Simulation summary

We ran DFT-r2SCAN on monoclinic Ta2W2CN (P2/m) (under uniaxial strain of -0.75% in the [100] direction) and found that its lattice constant a is 4.731 Å, its lattice constant b is 3.073 Å, its lattice constant c is 5.350 Å, its density is 16.13 g/cm³, its mean distance to the nearest neighbour is 2.136 Å and its shortest distance from Ta to its first shell of neighbours is 2.146 Å. When Si2N2O (Cmc21) (+3.6% biaxial strain in the (010) plane) is calculated with DFT-PBEsol, the lattice constant a is 9.252 Å, the lattice constant b is 5.419 Å, the lattice constant c is 5.043 Å, the density is 2.632 g/cm³, the mean distance to the nearest neighbour is 1.693 Å and the shortest distance from O to its first shell of neighbours is 1.655 Å. In the lab, Si2N2O (Cmc21) shows a = 8.891, b = 5.478, c = 4.83 Å (diffraction, on the paper's own axes). In the lab, unstrained Si2N2O (sinoite, Cmc21) shows a density of 2.84 g/cm³ (calculated from X-ray cell). We ran DFT-PBE on trigonal HfZrTiN3 (P3m1) (under uniaxial strain of +0.5% in the [0001] direction) and found that its lattice constant a is 3.164 Å, its lattice constant c is 7.750 Å, its density is 8.889 g/cm³, its mean distance to the nearest neighbour is 2.213 Å, its shortest distance from N to its first shell of neighbours is 2.162 Å and its longest distance from N to its first shell of neighbours is 2.311 Å. We ran DFT (LDA) on triclinic Y2Ga2AlInN6 (P1) (under uniaxial strain of -1.5% in the [001] direction) and found that its lattice constant a is 5.263 Å, its lattice constant b is 5.920 Å, its lattice constant c is 5.845 Å, its density is 5.670 g/cm³, its mean distance to the nearest neighbour is 1.972 Å and its shortest distance from Y to its first shell of neighbours is 2.206 Å. We ran DFT-PBEsol on orthorhombic CoNi2RhAl4 (Pmmm) and found that its lattice constant a is 2.886 Å, its lattice constant b is 5.765 Å, its lattice constant c is 5.776 Å, its density is 6.690 g/cm³ and its mean distance to the nearest neighbour is 2.479 Å. We ran PBE+D3(BJ) on orthorhombic WMo3S8 (Pmm2) (+1% equibiaxial strain in (010)) and found that its lattice constant a is 3.181 Å, its lattice constant b is 12.04 Å, its lattice constant c is 5.510 Å, its density is 5.728 g/cm³, its mean distance to the nearest neighbour is 2.407 Å and its shortest distance from Mo to its first shell of neighbours is 2.406 Å. When TaWC2 (R-3m) (-0.8% uniaxial strain along [1-100]) is calculated with DFT-PBEsol, the lattice constant a is 3.093 Å, the lattice constant c is 15.23 Å, the density is 15.28 g/cm³, the mean distance to the nearest neighbour is 2.185 Å, the shortest distance from W to its first shell of neighbours is 2.179 Å and the longest distance from W to its first shell of neighbours is 2.185 Å. We ran DFT-PBE on Ti2Ir3Pt3B2 (P4mm) (at 3 GPa) and found that its lattice constant a is 3.899 Å, its lattice constant c is 9.498 Å, its density is 14.71 g/cm³, its mean distance to the nearest neighbour is 2.187 Å, its shortest distance from Ir to its first shell of neighbours is 1.968 Å and its longest distance from Ir to its first shell of neighbours is 2.114 Å. We ran DFT-PBEsol on monoclinic In4BrClI2 (Cm) and found that its lattice constant a is 15.29 Å, its lattice constant b is 4.541 Å, its lattice constant c is 9.148 Å, its density is 5.363 g/cm³, its mean distance to the nearest neighbour is 3.062 Å and its β of the conventional cell is 126.1 °. We ran DFT-PBEsol on rhombohedral ScCdInO4 (R3m) (-1% equibiaxial strain in (11-20)) and found that its lattice constant a is 3.477 Å, its lattice constant c is 27.06 Å, its density is 5.846 g/cm³, its mean distance to the nearest neighbour is 2.102 Å, its shortest distance from O to its first shell of neighbours is 2.039 Å and its longest distance from O to its first shell of neighbours is 2.274 Å. We ran DFT-PBE on MgZnO2 (P3m1) (-2.25% uniaxial strain along [11-20]) and found that its lattice constant a is 3.300 Å, its lattice constant c is 15.76 Å, its density is 4.143 g/cm³, its mean distance to the nearest neighbour is 1.990 Å, its shortest distance from Mg to its first shell of neighbours is 1.975 Å and its longest distance from Mg to its first shell of neighbours is 1.999 Å. We ran PBE+D3(BJ) on hexagonal TaMoSe4 (P-6m2) and found that its lattice constant a is 3.363 Å, its lattice constant c is 12.45 Å, its density is 8.072 g/cm³ and its mean distance to the nearest neighbour is 2.561 Å. When CaHgF2I2 (R-3m) is calculated with DFT-PBE, the lattice constant a is 5.992 Å, the lattice constant c is 21.32 Å, the density is 4.002 g/cm³ and the mean distance to the nearest neighbour is 2.352 Å. We ran DFT-PBEsol on orthorhombic TaNbAsP (Imm2) (-1.2% equibiaxial strain in (010)) and found that its lattice constant a is 3.306 Å, its lattice constant b is 3.444 Å, its lattice constant c is 11.30 Å, its density is 9.800 g/cm³, its mean distance to the nearest neighbour is 2.526 Å and its shortest distance from P to its first shell of neighbours is 2.494 Å. When hexagonal Li2AsCl (P-6m2) (4 GPa) is calculated with DFT-PBEsol, the lattice constant a is 3.661 Å, the lattice constant c is 11.29 Å, the density is 3.148 g/cm³, the mean distance to the nearest neighbour is 2.449 Å, the shortest distance from As to its first shell of neighbours is 2.274 Å and the longest distance from As to its first shell of neighbours is 2.655 Å. When LuAu3Al7 (R-3c) is calculated with DFT-r2SCAN, the lattice constant a is 8.014 Å, the lattice constant c is 20.89 Å, the density is 8.184 g/cm³, the mean distance to the nearest neighbour is 2.629 Å, the shortest distance from Lu to its first shell of neighbours is 3.214 Å and the longest distance from Lu to its first shell of neighbours is 3.343 Å. As measured, it has a = 7.991, c = 20.913 Å (diffraction). When manganese aluminium boride MAB phase (Cmmm) is calculated with DFT-PBEsol, the lattice constant a is 2.870 Å, the lattice constant b is 11.00 Å, the lattice constant c is 2.798 Å, the density is 5.960 g/cm³ and the mean distance to the nearest neighbour is 1.991 Å. As measured, Mn2AlB2 (Cmmm) has a = 2.923, b = 11.07, c = 2.899 Å (powder X-ray diffraction, on the paper's own axes). We ran DFT-PBEsol on SnSi (Pmma) (-2% biaxial strain in the (010) plane) and found that its lattice constant a is 4.163 Å, its lattice constant b is 4.248 Å, its lattice constant c is 11.81 Å, its density is 4.670 g/cm³, its mean distance to the nearest neighbour is 2.534 Å and its shortest distance from Si to its first shell of neighbours is 2.412 Å. We ran rev-vdW-DF2 on trigonal ScGe2SbTe5 (P3m1) (-1% equibiaxial strain in (0001)) and found that its lattice constant a is 4.172 Å, its lattice constant c is 17.18 Å, its density is 6.090 g/cm³, its mean distance to the nearest neighbour is 2.918 Å, its shortest distance from Sc to its first shell of neighbours is 2.880 Å and its longest distance from Sc to its first shell of neighbours is 3.002 Å. When α-stannous selenide (under uniaxial strain of +0.5% in the [100] direction) is calculated with rev-vdW-DF2, the lattice constant a is 11.74 Å, the lattice constant b is 4.208 Å, the lattice constant c is 4.426 Å, the density is 6.006 g/cm³, the mean distance to the nearest neighbour is 2.780 Å and the shortest distance from Se to its first shell of neighbours is 2.780 Å. In experiments on SnSe (orthorhombic Pnma layered), a = 11.518, b = 4.162, c = 4.444 Å (295 K, Pnma setting, X-ray diffraction, on the paper's own axes). In experiments on unstrained SnSe (orthorhombic, Pnma), the density is 6.18 g/cm³. When MnSbSe2I (C2/m) (spins ferromagnetic) is calculated with DFT-r2SCAN, the lattice constant a is 13.47 Å, the lattice constant b is 4.044 Å, the lattice constant c is 10.26 Å, the density is 5.489 g/cm³, the mean distance to the nearest neighbour is 2.694 Å and the β of the conventional cell is 91.72 °. In experiments on MnSbSe2I (C2/m), a = 13.319, b = 4.036, c = 10.105 Å (153 K, X-ray diffraction, on the paper's own axes). We ran DFT-r2SCAN on orthorhombic Tl6SiGeF14 (Cmmm) (-1.2% equibiaxial strain in (100)) and found that its lattice constant a is 11.29 Å, its lattice constant b is 11.04 Å, its lattice constant c is 5.835 Å, its density is 7.277 g/cm³, its mean distance to the nearest neighbour is 2.133 Å and its shortest distance from Si to its first shell of neighbours is 1.696 Å. We ran DFT-PBEsol on YNbO4 (P-4m2) (at 12 GPa) and found that its lattice constant a is 3.503 Å, its lattice constant c is 5.200 Å, its density is 6.398 g/cm³ and its mean distance to the nearest neighbour is 2.081 Å. Experimentally, YNbO4 (β-fergusonite, C2/c) at ambient pressure has a density of 5.57 g/cm³ (calculated from cell). We ran DFT-r2SCAN on rhombohedral LiLa2FeO6 (R-3) and found that its lattice constant a is 5.451 Å, its lattice constant c is 13.08 Å, its density is 6.462 g/cm³, its mean distance to the nearest neighbour is 1.986 Å, its shortest distance from O to its first shell of neighbours is 1.846 Å and its longest distance from O to its first shell of neighbours is 2.020 Å. We ran DFT-PBEsol on α-quartz SiO2 (P3121) (-1% uniaxial strain along [0001]) and found that its lattice constant a is 4.965 Å, its lattice constant c is 5.398 Å, its density is 2.598 g/cm³, its mean distance to the nearest neighbour is 1.621 Å, its shortest distance from Si to its first shell of neighbours is 1.621 Å and its longest distance from Si to its first shell of neighbours is 1.624 Å. Measurements on unstrained SiO2 (low quartz (α-quartz), P3121) find a = 4.913 Å. Measurements on unstrained SiO2 (quartz, P3121) find a density of 2.66 g/cm³ (specific gravity). When WC-type NbN (P-6m2) is calculated with DFT-PBEsol, the lattice constant a is 2.934 Å, the lattice constant c is 2.856 Å, the density is 8.341 g/cm³ and the mean distance to the nearest neighbour is 2.215 Å. In the lab, it shows a = 2.95, c = 2.772 Å (WC type, N-deficient, NbN0.80-NbN0.90). In the lab, NbN (hexagonal) shows a density of 8.43 g/cm³. We ran DFT-r2SCAN on Au2CuSn3 (P63/mmc) (-1.5% biaxial strain in the (0001) plane) and found that its lattice constant a is 4.225 Å, its lattice constant c is 16.35 Å, its density is 10.69 g/cm³, its mean distance to the nearest neighbour is 2.698 Å, its shortest distance from Cu to its first shell of neighbours is 2.637 Å and its longest distance from Cu to its first shell of neighbours is 2.719 Å. We ran PBE+U on hexagonal KSi3VO9 (P-6c2) and found that its lattice constant a is 6.748 Å and its lattice constant c is 9.686 Å. When monoclinic CSi2 (C2/m) (-0.8% equibiaxial strain in (100)) is calculated with DFT-PBE, the lattice constant a is 11.31 Å, the lattice constant b is 3.207 Å, the lattice constant c is 4.851 Å, the density is 2.848 g/cm³, the mean distance to the nearest neighbour is 1.813 Å and the shortest distance from Si to its first shell of neighbours is 1.934 Å. We ran DFT-r2SCAN on monoclinic In5AlP6 (Cm) (under uniaxial strain of +1.5% in the [001] direction) and found that its lattice constant a is 13.65 Å, its lattice constant b is 4.099 Å, its lattice constant c is 11.84 Å, its density is 4.378 g/cm³, its mean distance to the nearest neighbour is 2.493 Å and its shortest distance from Al to its first shell of neighbours is 2.379 Å. We ran DFT-PBE on tetragonal NdCo2PbSn (P4/nmm) and found that its lattice constant a is 4.557 Å and its lattice constant c is 10.01 Å. We ran DFT-PBEsol on cubic Dy2IrNi (Fm-3m) and found that its lattice constant a is 6.674 Å, its density is 12.87 g/cm³, its mean distance to the nearest neighbour is 2.890 Å, its shortest distance from Ni to its first shell of neighbours is 2.890 Å and its longest distance from Ni to its first shell of neighbours is 2.890 Å.